{"compound": "Ag1 As1 Ba2 Li2 Te2", "space_group": "No. 194", "method": "r2SCAN meta-GGA", "clamped-ion permittivity ε∞ computed with the r2SCAN functional": 7.49}
{"compound": "Li2VS2", "space_group": "P-3m1", "system": "element: V", "method": "r2SCAN+U+V", "average linear-response Hubbard U (r2SCAN) [eV]": 5.56, "average metal–ligand intersite Hubbard V from linear response (r2SCAN) [eV]": 0.42}
{"compound": "Ga1 O4 V2", "space_group": "No. 141", "system": "reaction: release_O2", "method": "the RPA on a reaction (on r2SCAN's orbitals)", "reaction energy for O₂ release in the random phase approximation [eV per molecule]": 7.72}
{"compound": "Sc4Zr3O12", "space_group": "R3", "system": "neutral O vacancy", "method": "r2SCAN with the RPA's correction", "energy to create a vacancy of the most electronegative constituent (RPA-corrected) [eV]": 6.62}
{"compound": "Ca1 N2 Ta1", "space_group": "No. 62", "method": "r2SCAN meta-GGA", "E_form [eV per atom]": -1.39, "observed": "Ca1 N2 Ta1 (R-3m): formation enthalpy = -643.7 kJ/mol (powder, high-temperature oxide melt drop solution calorimetry)"}
{"compound": "S1 Sc3 Si2", "space_group": "No. 59", "method": "r2SCAN meta-GGA", "magnetic moment per atom [Bohr magnetons per atom]": 0.00}
{"compound": "As7 Mg16 N24 Tc1", "space_group": "No. 1", "method": "r2SCANh", "E_form [eV per atom]": -0.60}
{"compound": "O6 Tl2 W1", "space_group": "No. 150", "method": "r2SCAN+U", "E_form [eV per atom]": -1.43}
{"compound": "(112̄0)-oriented Mg3 Ni1 Sb1 Te2 surface", "space_group": "No. 160", "method": "r2SCAN meta-GGA", "remark": "on (11−20), next to Mg and Ni", "final-state energy for H₂ dissociation onto adjacent sites (r2SCAN) [eV]": -0.54}
{"compound": "(011)-oriented Ge16 Hf6 Sc1 Ta1 surface", "space_group": "No. 35", "method": "RPBE", "Ead of H using RPBE [eV]": 0.00}
{"compound": "(111)-oriented B2 Pr1 Ru2 surface", "space_group": "No. 70", "method": "RPBE", "non-dissociative N₂ adsorption energy with the RPBE functional [eV]": -0.87}
{"compound": "Al1 In1 N4 Sn1 Zn1", "space_group": "No. 7", "method": "QSGW with the vertex", "vertex-corrected QSGW band gap [eV]": 2.71, "lowest direct QP bandgap (QSGW incl. vertex correction) [eV]": 2.71}
{"compound": "Al3 B16 Hf11", "space_group": "No. 187", "method": "r2SCAN meta-GGA", "density ρ [g/cm^3]": 10.33, "energy relative to the most stable decomposition products [meV atom⁻¹]": 25, "E_coh per atom [eV per atom]": 6.92, "density of states at the Fermi level [per eV per atom]": 0.21}
{"compound": "TlGa3(BO3)4", "space_group": "P2/c", "method": "r2SCAN+rVV10, averaged at 300 K", "⟨mh*⟩ [m₀]": 2.35}
{"compound": "GaAlN2", "space_group": "Pmc21", "method": "r2SCAN+rVV10", "E_form [eV per atom]": -1.19}
{"compound": "Au1 Pd2 Y7", "space_group": "No. 36", "method": "BEEF-vdW", "density ρ [g/cm^3]": 6.20, "density of states at the Fermi level [per eV per atom]": 1.23}
{"compound": "Hf1 S4 Si1", "space_group": "No. 12", "method": "r2SCAN meta-GGA", "static permittivity εs in the screened Coulomb potential of a point charge": 9.4}
{"compound": "Cr2 O24 P4 Pb1 Sn3", "space_group": "No. 1", "method": "r2SCAN+rVV10", "B0 [GPa]": 46}
{"compound": "uranyl sulfate", "space_group": "No. 2", "method": "HSE06 hybrid DFT", "calculated smallest direct gap [eV]": 4.27}
{"compound": "Mo1 O40 Sn4 Ti15", "space_group": "No. 1", "method": "r2SCANh", "density ρ [g/cm^3]": 4.97}
{"compound": "(111)-oriented Al1 Cu1 Nb1 Si1 surface", "space_group": "No. 47", "method": "r2SCAN meta-GGA", "workfunction [eV]": 4.62}
{"compound": "As2 Cd2 Sr1", "space_group": "No. 62", "method": "HSE06 with spin-orbit coupling", "difference between the direct and fundamental band gaps (HSE06+SOC) [eV]": 0.00, "Eg(HSE06) − Eg(HSE06+SOC) [eV]": 0.06}
{"compound": "N6 Pt15 Rh4 Ti13", "space_group": "No. 221", "method": "r2SCAN meta-GGA", "remark": "the magnetic order is undecided", "site magnetic moment (max.) [μ_B]": 0.08, "saturation magnetisation μ_0M_s [T]": 0.02, "magnitude of the spin polarization at the Fermi level [%]": 14}
{"compound": "Y5CSe4", "space_group": "I4/m", "system": "(001) surface", "method": "r2SCAN meta-GGA", "remark": "on (001), N next to Y, H to C", "final-state energy for NH₃ dissociation onto adjacent sites (r2SCAN) [eV]": -1.05}